Calculated properties

In6PAs3Sb2 (No. 156), (0001) plane strained biaxially by +2.4% by DFT-PBE => volume 25.6 Å³/atom
ScInGa2S6 (No. 164) by DFT-r2SCAN => hole mass (harmonic mean over directions) 0.188 m_e
PdAl4 (No. 68) by DFT-PBEsol => lattice constant a 5.408 Å, lattice constant b 11.63 Å, lattice constant c 5.470 Å, density 4.137 g/cm³, mean distance to the nearest neighbour 2.537 Å
ordered CdTe0.25Se0.25S0.5 (No. 8) by SevenNet-l3i5 (machine-learned potential) (remark: without LO-TO splitting) => top optical phonon 244 cm-1
SnCd2Te3 (No. 139) by DFT-PBE => density of states within about 0.2 eV of the Fermi level 0.279 states/eV per atom
PbSi5N8 (No. 166), (0001) plane strained biaxially by -1.5% by DFT-PBE => lattice constant a 5.615 Å, lattice constant c 14.47 Å, density 5.795 g/cm³, mean distance to the nearest neighbour 1.857 Å, shortest distance from N to its first shell of neighbours 1.773 Å, longest distance from N to its first shell of neighbours 2.138 Å
Zr2Ir (No. 140) by TPSS => density of states within about 0.2 eV of the Fermi level 1.067 states/eV per atom
ScYO3 (No. 161), lattice fixed to that of ScBiO3 by DFT-PBEsol => mean distance to the nearest neighbour 2.147 Å, mean distance from the Y site to its 6 nearest neighbours 2.324 Å
Zr2TaMoC4 (No. 12) by DFT-r2SCAN => density of states within about 0.2 eV of the Fermi level 0.339 states/eV per atom
HfTiN (No. 65), +3.6% strain along [001], no Poisson relaxation by DFT-PBE => density of states within about 0.2 eV of the Fermi level 0.500 states/eV per atom, energy relative to the unstrained cell 21.53 meV/atom, uniaxial stress, positive in tension 12.69 GPa
MnIn2O4 (Fd-3m), +0.75% biaxial strain in the (001) plane by PET-OMat-S (machine-learned potential) (remark: without LO-TO splitting) => top optical phonon 548 cm-1
PdMg2 (No. 225) by rev-vdW-DF2 (remark: without LO-TO splitting) => top optical phonon 257 cm-1
inverse Heusler Mn2CoAl (No. 216) by DFT-PBEsol (remark: doubtful) => largest spin moment on one atom 2.416 μB
PbZn2S2Se (No. 156) by DFT-PBE => volume 25.2 Å³/atom
wurtzite SiC by DFT-r2SCAN => volume 10.3 Å³/atom; vs observed: volume 10.34 Å³/atom (diffraction)
HfSe2, nanosheet by DFT-PBEsol => ionization energy 5.46 eV